DFT results

antifluorite lithium telluride
functional: PET-OMAD-S+D3(BJ) (machine-learned potential)
bulk elastic modulus: 34 GPa

In3AlGa2P6 in P31m
functional: DFT (PBEsol)
a-axis length: 6.912 Å
length of lattice vector c: 6.591 Å
crystal density: 4.242 g cm⁻³
mean nearest-neighbour distance: 2.407 Å
shortest center-to-vertex distance in the Ga coordination polyhedron: 2.359 Å
d_max from Ga to its first coordination shell: 2.415 Å

trigonal ZrTiTaN3 in P3m1
functional: PET-OMat-S (machine-learned potential)
formation energy from the elements: -1.5 eV per atom

tetragonal In6GaP5As2 in I4mm
functional: DFT (PBEsol)
electronic density of states near the Fermi level (within about 0.4 eV): 0.440 states/eV per atom

tetragonal cadmium diarsenide (CdAs2) in I4122, +1% biaxial strain in the (001) plane
functional: DFT (PBEsol)
remark: doubtful: the gap is so narrow that the bands may be inverted
me*: 0.08 m0
experiment: unstrained CdAs2 (I4122): electron mass = 0.2 m_e

rhombohedral ordered HgSe0.25Te0.75 in R3m
functional: MACE-MPA-0+D3(BJ) (machine-learned potential)
remark: without LO-TO splitting
highest optical phonon frequency at Γ: 154 cm^-1

rhombohedral ordered Na0.5Li0.5Cl0.5I0.5 in R3m, at 0.5 GPa
functional: HSE06@PBE
theoretical bandgap: 4.2 eV

monoclinic RuCo2NiSi8 in P2/m, -1.2% biaxial strain in the (100) plane
functional: WC
electronic density of states near the Fermi level (within about 0.4 eV): 0.359 states/eV per atom

elpasolite dipotassium sodium hexafluoroaluminate, -2% biaxial strain in the (111) plane
functional: r2SCAN meta-GGA
lowest optical phonon frequency at Γ (imaginary shown as negative): 58.91 cm^-1
mean electronic dielectric constant ε∞: 1.962
n_avg (long-wavelength limit, mean over directions): 1.401
extraordinary minus ordinary refractive index: 0.000
experiment: unstrained K2NaAlF6 (Fm-3m): refractive index = 1.376 (at 589 nm)

Cd4Rh2HgSi in R3m
functional: DFT-LDA
crystal density: 9.864 g cm⁻³
mean nearest-neighbour distance: 2.625 Å
a-axis length: 4.290 Å
length of lattice vector c: 28.02 Å
mean radius of the first coordination shell around the cadmium site: 3.078 Å

tetragonal zirconium silicate (ZrSiO4) in I41/amd, -0.75% biaxial strain in the (001) plane
functional: PET-OMat-S (machine-learned potential)
volume per atom: 11 A^3/atom
experiment: unstrained ZrSiO4 (I41/amd): volume = 10.95 Å³/atom (diffraction)

tetragonal ordered In0.75Al0.25Se in I-42m
functional: PET-OMat-S (machine-learned potential)
volume per atom: 28 A^3/atom

cubic Mo3Ni3B in Fd-3m
functional: DFT (PBE)
a-axis length: 11.15 Å

monoclinic InGa3Al2N6 in Cm
functional: DFT (PBEsol)
volume per atom: 12 A^3/atom

cubic lead zirconate (PbZrO3) in Pm-3m, at 5 GPa
functional: r2SCAN meta-GGA
me*: 0.28 m0

rhombohedral BiFe2AlO6 in R3, +3.6% shear strain between [1-100] and [0001]
functional: DFT-LDA
largest on-site spin moment: 3.880 μ_B

cubic perovskite strontium hafnium sulfide
functional: MACE-MPA-0 (machine-learned potential)
bulk elastic modulus: 74 GPa

BaSrHf2O6 in Imm2
functional: DFT-LDA
me*: 0.57 m0

monoclinic InAsAlN3 in P21
functional: PET-OMat-S+D3(BJ) (machine-learned potential)
GH: 56.45 GPa
Young's modulus (Voigt–Reuss–Hill average): 147.5 GPa
Poisson's ratio from the Hill-averaged bulk and shear moduli: 0.306
isotropic aggregate VP: 6.061 km s⁻¹
shear sound speed (polycrystalline): 3.203 km s⁻¹
elastic-constant Debye temperature TD: 453.2 K

tetragonal Fe2CoNi2 in I4mm
functional: MACE-MPA-0 (machine-learned potential)
GH: 63.91 GPa
Young's modulus (Voigt–Reuss–Hill average): 170.0 GPa
elastic stiffness c11: 288.6 GPa
elastic stiffness c12: 53.19 GPa
elastic stiffness c13: 151.4 GPa
elastic stiffness c33: 213.2 GPa

Hg3Te2S in P-3m1, on the lattice of In3Te2S
functional: DFT (PBEsol)
remark: doubtful
electronic density of states near the Fermi level (within about 0.2 eV): 0.499 states/eV per atom

ordered HfS0.5Se1.5, two-dimensional (2D) nanosheet, +6% biaxial strain in its plane
functional: DFT (PBE)
remark: without LO-TO splitting
highest optical phonon frequency at Γ: 268 cm^-1

rhombohedral Ca6CoNiTi2O12 in R32
functional: DFT (PBEsol)
formation energy from the elements: -2.7 eV per atom

rhombohedral SbNbC2 in R3m
functional: PBE+D3(BJ)
theoretical lowest direct bandgap: 1.224 eV